Calculated properties

- Mg<sub>3</sub>RuZn<sub>8</sub> (space group P3m1, no. 156), neutral zinc vacancy (V<sub>Zn</sub>) (site 1 of 4), pure-element reservoirs, 36-atom supercell: GGA-PBEsol E<sub>f</sub> 0.88 eV
- (100)-oriented Mg<sub>2</sub>YIn<sub>3</sub> surface (space group Cmmm, no. 65), 4.5 Å slab: GGA-PBEsol (remark: doubtful) electronic DOS in a window of about ±0.2 eV centered on the Fermi energy 0.816 states/eV per atom
- ScSbS3 (space group P21/m), sheet, 1 layer: r2SCAN+D3(BJ) electron affinity 4.74 eV
- Ir<sub>4</sub>Al, (100) thin film, slab thickness ca. 9 Å, Miller indices {310} in the underlying cubic lattice, Co substitution at the outermost Ir positions: BEEF-vdW calculated VBM–CBM gap 0.00 eV
- GaAlNAs (space group P2221): r2SCAN meta-GGA formation enthalpy -0.47 eV/atom
- (100)-oriented NbPd surface (space group C2/m, no. 12), 18.1 Å slab: r2SCAN meta-GGA mean nearest-neighbour distance 2.684 Å, height difference between the highest and lowest nuclei in the film 15.80 Å, minimum interatomic distance 2.676 Å
- Ba<sub>5</sub>SbP<sub>2</sub> (space group Fmmm, no. 69), arsenic at the phosphorus position (As<sub>P</sub>), 1 out of 8: BEEF-vdW electronic DOS in a window of about ±0.4 eV centered on the Fermi energy 0.566 states/eV per atom
- CuSeO4 (space group Pnma): GGA-PBEsol electronic DOS in a window of about ±0.4 eV centered on the Fermi energy 0.271 states/eV per atom, spin polarization near E<sub>F</sub> -45.22 %, maximum site-projected spin moment 0.636 μB [experiment: ordered moment 0.9 μB (for Cu, give or take 0.1, at 7.2 K, by neutron diffraction, on a powder)]